r²SCAN run on Nd3Pt7Sb4 (space group #12) finished: mean atomic volume = 20.9 Å³ per atom [observed: volume 20.31 Å³/atom (diffraction)]
r²SCAN run on V2Fe3Zn (space group #123) finished: plasma energy = 2.89 eV, Fermi-surface rms average of v_F = 2.54 ×10⁵ m/s, interconnect figure of merit ρλ = 16.7 ×10⁻¹⁶ Ω m², smallest principal plasma frequency = 1.65 eV, ω_p,max = 3.34 eV, resistivity × MFP along the best axis = 12.9 ×10⁻¹⁶ Ω m²
r²SCAN run on PrOs4B4 (space group P42/n) finished: real part of the relative permittivity at 633 nm = 17, ε_2 at 633 nm = 19
r²SCAN+rVV10 run on BaYAuSe3 (space group Pnma) finished: occupation n_5p per Ba atom = 6.0, occupied Ba 5p band center relative to the valence band maximum = -13.10 eV, occupation n_4d per Y atom = 1.9, occupation n_5d per Au atom = 9.7, occupied Au 5d band center relative to the valence band maximum = -3.85 eV, occupation n_4p per Se atom = 4.9